PET-OMat-S+D3(BJ) (machine-learned potential) run on Sc2GaN3 (space group Immm), at 20 GPa finished: V/N = 9.9 Å³ per atom
GGA-PBE run on InGaNSb (space group P3m1) finished: V/N = 21.1 Å³ per atom
GGA-PBEsol run on Ta5CN4 (space group R-3m), 4.5 GPa finished: V/N = 10.5 Å³ per atom
GGA-PBE run on 15R-SiC finished: V/N = 10.9 Å³ per atom [observed: SiC (P3m1): volume 10.34 Å³/atom (diffraction)]
MACE-MPA-0+D3(BJ) (machine-learned potential) run on Ga2GeSiO7 (space group Cm) finished: V/N = 11.0 Å³ per atom
EAM (force field) run on hcp Fe (space group P6_3/mmc), (10-10) biaxial strain, ε = +2.25% finished: V/N = 11.5 Å³ per atom [observed: unstrained Fe (Im-3m): volume 11.78 Å³/atom (diffraction)]
GGA-PBE run on GaAlP2 (space group Pmc2_1), ε_[001] = -1.2%, uniaxial finished: V/N = 20.7 Å³ per atom
LDA run on In3Ga3NAs5 (space group Pm), ε_[001] = -0.8%, uniaxial finished: V/N = 22.4 Å³ per atom
GGA-PBEsol run on D022 NbAl3 (space group I4/mmm), ε_[001] = +2.4%, uniaxial finished: V/N = 15.9 Å³ per atom
MACE-MPA-0+D3(BJ) (machine-learned potential) run on GeF2 (space group Pnma), (001) biaxial strain, ε = +1.5% finished: V/N = 17.8 Å³ per atom [observed: unstrained GeF2 (P212121): volume 16.73 Å³/atom (diffraction)]
optB88-vdW run on VWGe2Si2 (space group P4/mmm) finished: V/N = 14.5 Å³ per atom
LDA run on CrMnB8 (space group C2/m) finished: V/N = 7.1 Å³ per atom
WC run on RbLiCu2Te2 (space group P-3m1) finished: V/N = 23.8 Å³ per atom
GGA-PBE run on TiAs (space group P6_3/mmc) finished: V/N = 17.5 Å³ per atom
PET-OMat-S (machine-learned potential) run on In2GaSb3 (space group Imm2) finished: V/N = 34.3 Å³ per atom
PET-OMAD-S (machine-learned potential) run on PdPtSbBi (space group P3m1) finished: V/N = 21.4 Å³ per atom